* cubic GeTe in Fm-3m: HSE calculated VBM–CBM gap 0.35 eV [measured: GeTe (distorted rock salt, R3m): band gap = 0.6 eV]
* NbMoSe3Te in P3m1: PBE+D3(BJ) volume 21.5 Å3/atom